DFT results

Crystal, Space group, System, measured, Theory, Remark, Result
trigonal Mo2S2SeTe, P3m1, -, -, r2SCAN+rVV10, without LO-TO splitting, highest Γ-point phonon frequency 386 cm-1
Ga3GeSe2, Immm, -, -, optB86b-vdW, doubtful: it includes the strain energy of another functional's geometry, formation energy -0.24 eV atom⁻¹
CdZn3S2Se2, Amm2, -, -, LDA, -, formation energy -0.72 eV atom⁻¹
K2LiScI2Br4, I4/m, -1.5% biaxial strain in the (110) plane, -, r2SCAN, without LO-TO splitting, highest Γ-point phonon frequency 267 cm-1
GaBP2, P3m1, -1% uniaxial strain along [1-100], -, MS-PBEl, -, cell volume per atom 15.7 Å³ per atom
hexagonal LaGdCo6B4, P6/mmm, -, -, PBEsol, -, Poisson's ratio (Hill) 0.276; polycrystalline longitudinal sound velocity 6.430 km s⁻¹; transverse elastic wave velocity in the polycrystal 3.576 km s⁻¹; ΘD (elastic) 535.9 K
orthorhombic Al4As3Sb, Pmm2, -0.5% isotropic strain within the (001) plane, -, r2SCAN+rVV10, -, cell volume per atom 24.1 Å³ per atom
monoclinic Ca2InSbO6, C2/m, +1.6% isotropic strain within the (100) plane, -, MACE-MPA-0 (machine-learned potential), -, strain energy per atom 5.484 meV atom⁻¹; avg. in-plane stress (+ = tension) 4.105 GPa
rhombohedral Eu3MgSe2Te2, R3m, -, -, HSE06, -, maximum local spin moment 6.942 μ_B
tetragonal CaScGa, P4/nmm, -, -, HSE06, -, single-crystal elastic constant C44 18.41 GPa; Poisson's ratio (Hill) 0.265; polycrystalline longitudinal sound velocity 4.907 km s⁻¹; transverse elastic wave velocity in the polycrystal 2.775 km s⁻¹; ΘD (elastic) 307.6 K
Cu3SnTe4, I-42m, -, -, r2SCAN, -, lowest q = 0 optical phonon frequency ν_opt (minus sign if imaginary) 58.97 cm-1
tetragonal NiAu2Zn3, P4/mmm, -, -, SevenNet-0 (machine-learned potential), -, cell volume per atom 14.8 Å³ per atom
rhombohedral In5Al3P8, R3m, -, -, PBEsol, -, formation energy -0.32 eV atom⁻¹
tetragonal ZrSi3C4, P-4m2, -, -, AK13, doubtful, effective mass of electrons 0.61 mₑ
monoclinic CaCdAg4S4, C2/m, -, -, PBEsol, -, incompressibility 75 GPa
hexagonal KBeP, P-6m2, -, -, PET-MAD-S 1.6 (machine-learned potential), -, Hill-averaged shear modulus GH 38.44 GPa; VRH Young's modulus 91.64 GPa; single-crystal elastic constant C11 143.2 GPa; single-crystal elastic constant C12 27.08 GPa; single-crystal elastic constant C13 10.13 GPa; single-crystal elastic constant C33 84.43 GPa
hexagonal TiNiGa, P-62m, -, volume = 14.08 Å³/atom (diffraction), PBEsol, -, cell volume per atom 13.4 Å³ per atom
tetragonal NbZr2Zn3, P4/mmm, -, -, r2SCAN+rVV10, -, cell volume per atom 17.4 Å³ per atom
In2SbSe, P4/mmm, -, -, HSE06, -, formation energy -0.29 eV atom⁻¹
stannite Ag2ZnSnS4, -, "biaxially strained by +1.5% in the (001) plane, cell otherwise fixed", -, CAM-B3LYP, without LO-TO splitting, highest Γ-point phonon frequency 338 cm-1
tetragonal VNi, P4/mmm, -, -, LDA, -, lowest q = 0 optical phonon frequency ν_opt (minus sign if imaginary) 208.4 cm-1
monoclinic Ga3AlPSb3, Cm, -, -, PBEsol, -, cell volume per atom 26.3 Å³ per atom
monoclinic TaCdI4, C2/m, -, -, HSE06+D3(BJ), -, formation energy -0.56 eV atom⁻¹
orthorhombic AgCd2InSe2S2, Fmm2, -, -, r2SCAN, -, computed band-gap energy 0.91 eV